According to PBE0, yttrium orthoscandate (No. 73) (remark: without LO-TO splitting) has a highest optical phonon frequency at Γ of 645 1/cm.
At the r²SCANh level, HgAg2SiTe2Se2 (No. 5) (remark: without LO-TO splitting) shows a highest optical phonon frequency at Γ of 394 1/cm.
According to PBE0, orthorhombic bismuth metasilicate (No. 36) (remark: without LO-TO splitting) has a highest optical phonon frequency at Γ of 1036 1/cm.
At the r²SCANh level, Mg3Bi2La2SrO12 (No. 1) (remark: without LO-TO splitting) shows a highest optical phonon frequency at Γ of 648 1/cm.
At the HSE level, SnBaO2 (No. 14) (remark: without LO-TO splitting) shows a highest optical phonon frequency at Γ of 631 1/cm.
According to r²SCAN0, HfZn2O4 (No. 91) (remark: without LO-TO splitting) has a highest optical phonon frequency at Γ of 713 1/cm.
At the r²SCAN+U level, gadolinium tungstate (No. 60) (remark: without LO-TO splitting) shows a highest optical phonon frequency at Γ of 1013 1/cm.
According to PBE0, BaHf15O31 (P1) (remark: without LO-TO splitting) has a highest optical phonon frequency at Γ of 803 1/cm.
At the r²SCAN+rVV10 level, HgCs3I5 (No. 61) (remark: without LO-TO splitting) shows a highest optical phonon frequency at Γ of 144 1/cm.
According to r²SCAN, Li11ZrAs5 (Cm) (remark: without LO-TO splitting) has a highest optical phonon frequency at Γ of 479 1/cm.
According to r²SCANh, Ga2Ti2O7 (P21/c) (remark: without LO-TO splitting) has a highest optical phonon frequency at Γ of 1030 1/cm.
According to r²SCANh, BaPbB2O6 (No. 148) (remark: without LO-TO splitting) has a highest optical phonon frequency at Γ of 1231 1/cm.
According to r²SCAN, SnSc2O5 (No. 38) (remark: without LO-TO splitting) has a highest optical phonon frequency at Γ of 751 1/cm.
At the r²SCAN+rVV10 level, InSiS3 (P-31m) (remark: without LO-TO splitting) shows a highest optical phonon frequency at Γ of 589 1/cm.
At the r²SCANh level, Zn3TeS2 (No. 9) (remark: without LO-TO splitting) shows a highest optical phonon frequency at Γ of 317 1/cm.
At the r²SCAN level, ScBiCa2O6 (No. 14) (remark: without LO-TO splitting) shows a highest optical phonon frequency at Γ of 678 1/cm.
At the r²SCAN level, MgO2 (Pa-3) (remark: without LO-TO splitting) shows a highest optical phonon frequency at Γ of 909 1/cm.
At the r²SCAN+U level, pyroxene MnSrGe2O6 (remark: without LO-TO splitting) shows a highest optical phonon frequency at Γ of 825 1/cm.
At the r²SCANh level, ZnBeSi2P4 (No. 82) (remark: without LO-TO splitting) shows a highest optical phonon frequency at Γ of 563 1/cm.
At the PBE0 level, orthorhombic perovskite strontium zirconium trioxide (No. 62) (remark: without LO-TO splitting) shows a highest optical phonon frequency at Γ of 800 1/cm.
At the r²SCAN0 level, BaZnGaF7 (P21/c) (remark: without LO-TO splitting) shows a highest optical phonon frequency at Γ of 578 1/cm.
At the r²SCAN level, ordered Ga0.5Al0.5Sb (No. 160) (remark: without LO-TO splitting) shows a highest optical phonon frequency at Γ of 320 1/cm.
According to r²SCANh, NbNaO2 (No. 194) (remark: without LO-TO splitting) has a highest optical phonon frequency at Γ of 712 1/cm.
According to r²SCAN+rVV10, dibismuth tritelluride (No. 12) (remark: without LO-TO splitting) has a highest optical phonon frequency at Γ of 145 1/cm. In experiments on Bi2Te3 (rhombohedral, R-3m), the highest zone-centre phonon is 133 cm⁻¹ (300 K, Raman).
According to r²SCAN0, AgSbSiO5 (No. 15) (remark: without LO-TO splitting) has a highest optical phonon frequency at Γ of 1014 1/cm.
According to r²SCANh, WAs14O24 (P1) (remark: without LO-TO splitting) has a highest optical phonon frequency at Γ of 1035 1/cm.
At the r²SCANh level, In5La3O12 (No. 230) (remark: without LO-TO splitting) shows a highest optical phonon frequency at Γ of 669 1/cm.
According to B3LYP, SiSeS (No. 14) (remark: without LO-TO splitting) has a highest optical phonon frequency at Γ of 583 1/cm.
According to r²SCAN, Mo3InCd2Se8 (No. 166) (remark: without LO-TO splitting) has a highest optical phonon frequency at Γ of 236 1/cm.
At the r²SCAN+rVV10 level, PbY2Si2Se8 (Cc) (remark: without LO-TO splitting) shows a highest optical phonon frequency at Γ of 449 1/cm.
According to r²SCANh, TaTl3O4 (No. 173) (remark: without LO-TO splitting) has a highest optical phonon frequency at Γ of 847 1/cm.
According to r²SCAN+rVV10, YSbSe3 (No. 11) (remark: without LO-TO splitting) has a highest optical phonon frequency at Γ of 218 1/cm.